First-principles data

Pt4AlGe3 (Pm) by r²SCAN -> E_f -0.63 eV per atom
Mo₁₃O₃₃ (C2) by r²SCAN (remark: the magnetic order is undecided) -> site magnetic moment (max.) 0.14 Bohr magnetons, magnetic polarization J 0.01 T, absolute DOS spin polarization at E_F 3 %, E(lowest non-FM order) − E(FM) 2 meV per magnetic atom
(210) SnAuCu surface (F4̄3m) by r²SCAN -> surface energy per unit area 0.77 J m-2
MgTeO4 (P21/c) by r²SCAN+rVV10 -> bulk modulus B_0 151 GPa
(113) ordered NbGa₁.₅Al₁.₅ surface (P4̄m2) by r²SCAN -> work function 4.24 eV
(210) Pt₄NaSi₄ surface (I422) by r²SCAN -> surface energy per unit area 1.19 J m-2
Ga₄Cu₃AgTe₈ (P1) by HSE06 with spin-orbit coupling where it matters, at 300 K -> HSE06 hole DOS mass 0.44 m_e
CaAs₂O₆ (P3̄1m), neutral V_{O}, O-rich by r²SCAN -> defect formation energy 4.18 eV
TiAs2 (Pnnm), (100) surface by the study of adsorption in HSE06+D4 (starting from r²SCAN's structures) -> E_ads(O) from HSE06+D4 -1.03 eV
(110) BiAl₂P surface (I4̄2d) by r²SCAN -> ionization potential 5.11 eV
Ga₂GeO₅ (P1̄) by derived from HSE06, and from the study of self-trapping (r²SCAN, with the carrier's self-interaction removed), with any spin-orbit correction -> calculated band gap (including any spin-orbit correction) minus the self-trapped hole level depth 2.74 eV
CuCrP2Se6 (P21/c) by r²SCAN+rVV10 -> bulk modulus B_0 32 GPa
In₂PbS₄ (C2/m) by r²SCAN -> magnetic moment per atom 0.00 μB/atom
Au₆AgMg₃ (P2₁/m) by r²SCAN -> magnetic moment per atom 0.00 μB/atom
C11b Al₂Fe, elements: metals by r²SCAN -> formation energy of the most stable exchange antisite pair 1.99 eV
(010) RhAgTe₄ surface (P2₁/c) by RPBE (remark: on (010), next to Te, at a higher saddle than the lowest, with the bond at 1.38 Å) -> DFT-RPBE transition state energy for dissociative chemisorption of O₂ 0.78 eV
(100) Sc₂MnO₄ surface (Fd3̄m) by r²SCAN -> surface energy per unit area 1.29 J m-2
(310) Bi₄Y₅Te surface (I4/m) by r²SCAN+rVV10 -> work function 3.56 eV
NiMn₂VP₂ (Pmc2₁) by r²SCAN -> site magnetic moment (max.) 3.53 Bohr magnetons, magnetic polarization J 0.00 T, absolute DOS spin polarization at E_F 0.00 %, E(lowest non-FM order) − E(FM) -32 meV per magnetic atom
(310) Pd₂Th₃Si₄ surface (C2/m) by r²SCAN -> work function 3.55 eV
GeAs4Se7 (P-3m1) by an optimally tuned hybrid (PBE-based) -> tuned fraction of short-range exact exchange 19.4 %, Wannier function spread (tuning orbital) 5.65 Å²
Heusler SnCuRh₂ by r²SCAN -> cell volume per atom 14.6 Å3/atom; vs experiment: volume 14.51 Å³/atom (diffraction)
(103) Cu₄TlSe₃ surface (P4/mmm) by GGA-PBEsol -> surface energy per unit area 0.25 J m-2
Zr₄ON₃ (Cmmm) by r²SCAN -> shear modulus μ 131 GPa, elastic modulus 332 GPa
elpasolite Rb2NaYF6 (Fm-3m), (110) surface by r²SCAN -> surface energy per unit area 0.40 J m-2
HfTe₂ (P3̄m1) by vdW-DF-cx -> cell volume per atom 29.0 Å3/atom
GaAlN2 (Pna21), (210) surface by r²SCAN -> surface energy per unit area 2.21 J m-2
(110) Ag₅LaF₈ surface (I4̄m2) by r²SCAN -> ionization potential 6.21 eV
V8C7 (P4332), dilute Br solute by r²SCAN -> ΔH_sol(Br on C site) 5.04 eV, heat of solution of bromine on the carbon sublattice at the solubility limit 6.39 eV, ΔV per Br-for-C substitution 12.4 Å^3
(112̄0) Mo₂W₃Nb₂ surface (R3̄m) by r²SCAN -> work function 4.60 eV
HoMgNi (P-62m), (11-20) surface, no spin by GGA-PBEsol -> surface energy per unit area 1.15 J m-2
(011̄8) EuCa₃O₄ surface (R3̄m) by r²SCAN+rVV10 -> surface energy per unit area 0.87 J m-2